Computed values

## BaSr$_2$BPO$_3$ (P6$_3$mc, No. 186)
GGA-PBEsol results
E$_f$: -2.37 eV atom⁻¹

## KBa2ReO6 (Fm-3m)
vdW-DF-cx results
atomic volume: 16.0 Å³ per atom

## Si$_2$GeSn (Fmm2, No. 42), +1.5% strain applied along the [001] axis
GFN1-xTB (tight binding) results
atomic volume: 26.0 Å³ per atom

## AgCuSb (F-43m)
r2SCAN+rVV10 results
density of states N(E) averaged over approximately E$_F$ ± 0.4 eV: 0.364 states/eV per atom

## Al4B2N4AsP (Cm)
GGA-PBEsol results
m$_e$*: 0.31 m₀

## CuTi$_2$SbP$_2$ (Pmm2, No. 25)
r2SCAN+SOC results
atomic volume: 16.1 Å³ per atom

## SnB2O3F2 (P31m)
rVV10 results
calculated energy band gap: 4.46 eV
experiment: band gap 5.1 eV (powder, UV-vis reflectance)

## lithium azide (C2/m, No. 12)
GGA-PBEsol results
atomic volume: 10.6 Å³ per atom

## cadmium nitride (P$\bar{3}$m1, No. 164), at the lattice parameters of Ca$_3$N$_2$
r2SCAN meta-GGA results
average nearest-neighbor distance ⟨d$_{NN}$⟩: 2.413 angstrom
mean distance between the Cd site and its first-shell neighbors: 2.528 angstrom

## infinite-layer SrCuO$_2$ (P4/mmm, No. 123)
MACE-MPA-0 (machine-learned potential) results
E$_f$: -1.85 eV atom⁻¹

## TiSe2 (P63mc)
SCAN+rVV10 results
atomic volume: 22.5 Å³ per atom
experiment: TiSe2 (P-3m1): volume 21.80 Å³/atom (diffraction)

## Li$_4$CuNBr$_2$ (Immm, No. 71)
SCAN+rVV10 results
atomic volume: 16.7 Å³ per atom